Computed values

When VNiSi [F4̄3m] is calculated with PBEsol, the magnetic moment is 0.3 μB per atom.
We ran PBE on SiMoTa₂O₈ [P4̄m2] and found that its magnetic moment is 0.3 μB per atom.
When Sr₂TiRuO₆ [P4/mmm] (strained +1.5% in shear between [100] and [001]) is calculated with LDA, the magnetic moment is 0.0 μB per atom.
When Fe₂PCl [P4mm] (+2% uniaxial deformation along [110]) is calculated with LDA, the magnetic moment is 1.1 μB per atom.
We ran LAK on spherocobaltite (CoCO₃) and found that its magnetic moment is 0.0 μB per atom.
When CsCl-type CoFe is calculated with PW91, the magnetic moment is 2.2 μB per atom. As measured, CoFe (Pm-3m) has a saturation moment per atom of 2.4 μB (nearly complete atomic order).
When V2Sn3S8Se2 [P3m1] (-3% biaxial strain in the (0001) plane) is calculated with PBE+D3(BJ), the magnetic moment is 0.1 μB per atom.
When La11Co4Ge6 [C2/m] is calculated with PBE, the magnetic moment is 0.1 μB per atom.
We ran PBE on Nb₃CrSe₆ [P6₃22] and found that its magnetic moment is 0.3 μB per atom.
When NiAgPt₂ [P4/mmm] is calculated with rSCAN, the magnetic moment is 0.3 μB per atom.
When CuFeSe₂ [R3̄m] (R3̄m before relaxation) is calculated with PBEsol, the magnetic moment is 0.7 μB per atom.
When RuCo [R-3m] is calculated with PBE, the magnetic moment is 0.0 μB per atom.
When YTiFe4 [F-43m] (on the lattice of YHfFe4) is calculated with PBE (remark: doubtful), the magnetic moment is 1.0 μB per atom.
When Fe2Co2PtNi7 [Pmm2] (+3% biaxial strain in the (001) plane) is calculated with PBE, the magnetic moment is 1.1 μB per atom.
We ran PBEsol on MgTiAgTl [F-43m] (on the lattice of MgHfAgTl) and found that its magnetic moment is 0.1 μB per atom.
When C14 ZrMn₂ (+0.75% uniaxial deformation along [112̄0]) is calculated with PBEsol, the magnetic moment is 0.3 μB per atom.
We ran PBEsol on TiNbO₄ [Pca2₁] (-1.2% equibiaxial strain in (100)) and found that its magnetic moment is 0.1 μB per atom.
When Y₂NiAlO₆ [R3̄] (-2% equibiaxial strain in (0001)) is calculated with PBEsol, the magnetic moment is 0.1 μB per atom.
We ran WC on Heusler FeCo₂Si and found that its magnetic moment is 1.3 μB per atom. Experimentally, it has a saturation moment per atom of 1.48 μB (1.8 K, SQUID magnetometry).
We ran rVV10 on MoReS₄ [P6̄m2] and found that its magnetic moment is 0.1 μB per atom.
We ran PBEsol on Cu2ZnSiO4 [P-3m1] and found that its magnetic moment is 0.0 μB per atom.
We ran PBEsol on MgCoTe4 [P21/c] and found that its magnetic moment is 0.1 μB per atom.
We ran PBEsol on Bi2FeAlO6 [R-3] (+2% biaxial strain in the (0001) plane) and found that its magnetic moment is 0.5 μB per atom.
We ran PBE on K₂OsCl₄Br₂ [Imm2] (at a pressure of 1 GPa) and found that its magnetic moment is 0.2 μB per atom.
We ran PBEsol on Li₂IrO₃ [C2/m] (+3% uniaxial deformation along [001]) and found that its magnetic moment is 0.2 μB per atom.
We ran PBE+D3(BJ) on TiPtTe₄ [P2/m] and found that its magnetic moment is 0.0 μB per atom.
We ran PBEsol on La₃FeAl₂O₉ [P4/mmm] (+1.6% equibiaxial strain in (001)) and found that its magnetic moment is 0.2 μB per atom.
We ran PBEsol on RbZrFeAs2 [I-4m2] (spins alternating (101) planes) and found that its magnetic moment is 0.0 μB per atom.
We ran PBE on CeGa2Al2 [I4/mmm] and found that its magnetic moment is 0.1 μB per atom.
We ran LDA on PtCo₂Ni [P3m1] and found that its magnetic moment is 1.1 μB per atom.
When CrP₂ [P6/mmm] is calculated with PBEsol (remark: not the ground state), the magnetic moment is 0.7 μB per atom.
We ran PBE+U on Ag₄V₃CoO₈ [C2/m] and found that its magnetic moment is 0.5 μB per atom.